Computed values

LiNbOsSn [F-43m]
functional: HSE03
mean electron mass: 0.39 electron masses

cesium niobium oxide (Cs3NbO4) [Imm2, orthorhombic]
functional: BLYP
mean electron mass: 0.55 electron masses

AsTeS2 [P1]
functional: rVV10
remark: doubtful
mean electron mass: 0.25 electron masses

ordered MgS0.5Se0.25Te0.25 [P4mm, tetragonal]
functional: r²SCAN
mean electron mass: 0.34 electron masses

sodium indium telluride (NaInTe2) [C2, monoclinic]
functional: r²SCAN
mean electron mass: 0.14 electron masses

ZnLi2GeS2Se2 [C2, monoclinic]
functional: r²SCAN
remark: doubtful
mean electron mass: 0.26 electron masses

BiBaPO6 [P312, trigonal]
functional: PBEsol
mean electron mass: 0.47 electron masses

Na5H4Cl [Immm, orthorhombic]
functional: SOGGA
remark: doubtful
mean electron mass: 0.53 electron masses

Ca5Bi2O2 [P4/mmm]
functional: PBEsol
mean electron mass: 0.17 electron masses

lanthanum bismuth silver sulfide (LaBi4AgS8) [R3m, rhombohedral]
functional: r²SCAN
mean electron mass: 0.90 electron masses

beryllium copper gallium telluride (Be2CuGaTe4) [I-42m, tetragonal]
functional: r²SCAN
mean electron mass: 0.34 electron masses

Na6OTe2 [Fm-3m]
functional: LDA
mean electron mass: 0.14 electron masses

tin zinc selenide (SnZnSe2) [P63mc, hexagonal]
functional: rVV10
mean electron mass: 0.19 electron masses

Zn4BeS4Te [R3m, rhombohedral]
functional: HSE06
mean electron mass: 0.21 electron masses

ordered Hg0.4Zn0.6S [R3m, rhombohedral]
functional: LDA
mean electron mass: 0.08 electron masses

GaBNAs [Amm2, orthorhombic]
functional: optB88-vdW
mean electron mass: 0.30 electron masses

ScAsS2 [P1, triclinic]
functional: rev-vdW-DF2
mean electron mass: 0.84 electron masses

Li2AuBr [Fm-3m]
functional: HSEsol
mean electron mass: 0.14 electron masses

Sc2Cu2S2TeSe [Cm]
functional: HISS
mean electron mass: 1.15 electron masses

Au3Rb2KCs3Br3 [Cm, monoclinic]
functional: PBEsol
mean electron mass: 0.39 electron masses

ordered CsCdBr0.5Cl2.5 [Cm, monoclinic]
functional: LDA
mean electron mass: 0.38 electron masses

InSc3O4Cl2Br2 [Fmm2, orthorhombic]
functional: HSE06+D3(BJ)
mean electron mass: 0.67 electron masses

PbSc2S4 [R-3m]
functional: HLE17
mean electron mass: 1.99 electron masses

HfGeO4 (hafnium germanate) [I-4m2, tetragonal]
functional: revTPSS
mean electron mass: 0.48 electron masses

ordered RbIBr0.5Cl0.5 [P-1, triclinic], 2 + 2 superlattice
functional: N12
mean electron mass: 0.91 electron masses

Ba2TeCl2 [P-3m1, trigonal]
functional: r²SCAN
mean electron mass: 0.63 electron masses

SnCdNaCsS4 [I-4, tetragonal]
functional: LDA
mean electron mass: 0.26 electron masses

cesium rubidium thallium bromide (Cs2Rb2TlBr5) [C2, monoclinic]
functional: HSE12s
remark: doubtful
mean electron mass: 0.69 electron masses

InTlCaBr2Cl2 [Cm, monoclinic]
functional: r2SCAN+rVV10+SOC
mean electron mass: 0.56 electron masses

LaLiNI [R3m, rhombohedral]
functional: MGGAC
mean electron mass: 0.90 electron masses

sodium silver niobium oxide (Na2AgNbO4) [I-42m, tetragonal]
functional: GAM
mean electron mass: 0.69 electron masses

CuAu-ordered copper indium sulfide
functional: r2SCAN+SOC
remark: doubtful: the gap is so narrow that the bands may be inverted
mean electron mass: 0.08 electron masses
lab value: CuInS2 (I-42d): electron mass = 0.16 m_e